First-principles data

crystal; symmetry; functional; result; experiment
RbCdClF₂; P4mm; r2SCAN shifted to the HSE06 gap; "real part of the refractive index at 589 nm with the electric field perpendicular to c 1.55; n_c(589 nm) 1.61"; -
MgSb₄Se₇; C2/m; r2SCAN+rVV10 shifted to the HSE06 gap; "refractive index at 589 nm for light polarized along b 4.30; principal refractive index at 589 nm (axis inclined 14° to c) 4.06; n (λ = 589 nm, E at 29° to a) 4.81"; -
Li2NiO2; P-3m1; r2SCAN+U shifted to the HSE06 gap; "real part of the refractive index at 589 nm with the electric field perpendicular to c 1.87; n_c(589 nm) 1.86"; -
zinc diphosphide; Pna2₁; r2SCAN shifted to the HSE06 gap; "refractive index along the a axis at 589 nm 3.14; refractive index at 589 nm for light polarized along b 3.24; n_c(589 nm) 3.26"; ZnP2 (P41212): refractive index 3.28 (single crystal, at 632.8 nm, in the basal plane, 293 K), refractive index 3.115 (single crystal, at 632.8 nm, along c, 293 K)
ZnMnF₆; P3̄1c; r2SCAN+U shifted to the HSE06 gap; "real part of the refractive index at 589 nm with the electric field perpendicular to c 1.73; n_c(589 nm) 1.75"; -
TlYGeBr₆; P312; r2SCAN+rVV10 shifted to the HSE06 gap; "real part of the refractive index at 589 nm with the electric field perpendicular to c 2.18; n_c(589 nm) 2.14"; -
Lu2GeO5; P21/c; r2SCAN shifted to the HSE06 gap; "principal refractive index at 589 nm (axis inclined 29° to c) 1.88; n (λ = 589 nm, E at 37° to a) 1.92; refractive index at 589 nm for light polarized along b 1.92"; -
Ca₃PbBr₆Cl₂; C2/m; r2SCAN shifted to the HSE06 gap+SOC; "principal refractive index at 589 nm (axis inclined 22° to c) 1.92; n (λ = 589 nm, E at 18° to a) 1.97; refractive index at 589 nm for light polarized along b 1.97"; -